Simulation summary

Q: What does PBEsol give for InGa₅Sc₂N₈ (space group P-42m) (remark: without LO-TO splitting)?
A: The ω_max(Γ) is 692 1/cm.

Q: What does PBEsol give for TaSbO₅ (space group I4mm) (remark: without LO-TO splitting)?
A: The ω_max(Γ) is 994 1/cm.

Task: estimate the PET-OMat-S (machine-learned potential) result for hcp Cu (+1.2% isotropic strain within the (11-20) plane) (remark: without LO-TO splitting).
Answer: ω_max(Γ) 232 1/cm

Q: What does PET-MAD-S 1.6 (machine-learned potential) give for Cr₃TaCN₃ (space group P3m1) (uniaxial strain ∥ [0001]: +1.6%, transverse dimensions constant) (remark: without LO-TO splitting)?
A: The ω_max(Γ) is 698 1/cm.

Task: estimate the SevenNet-l3i5 (machine-learned potential) result for Mn₃AgZn₄ (space group Cmmm) (remark: without LO-TO splitting).
Answer: ω_max(Γ) 243 1/cm

Task: estimate the PBE result for HgZnSb (space group P4/nmm) (at the lattice parameters of NaZnSb) (remark: without LO-TO splitting).
Answer: ω_max(Γ) 131 1/cm

Q: What does PBE give for CdSiN₂ (space group R3m) (remark: without LO-TO splitting)?
A: The ω_max(Γ) is 1041 1/cm.

Q: What does AM05 give for InF₃ (space group R-3c) (5 GPa) (remark: without LO-TO splitting)?
A: The ω_max(Γ) is 572 1/cm.

Q: What does PET-OMat-S (machine-learned potential) give for GeBi2Te4 (space group I-4m2) (remark: without LO-TO splitting)?
A: The ω_max(Γ) is 105 1/cm.
Experimentally, GeBi2Te4 (R-3m) has a highest zone-centre phonon of 159.8 cm⁻¹ (single crystal, 4 K, Raman scattering).

Q: What does PET-OMat-S (machine-learned potential) give for InVCSn (space group P3m1) (remark: without LO-TO splitting)?
A: The ω_max(Γ) is 806 1/cm.

Q: What does PET-OMat-S (machine-learned potential) give for β-NiMn (at the lattice parameters of NiAl) (remark: without LO-TO splitting)?
A: The ω_max(Γ) is 256 1/cm.

Task: estimate the PBEsol result for ScYN₂ (space group P2/m) (remark: without LO-TO splitting).
Answer: ω_max(Γ) 619 1/cm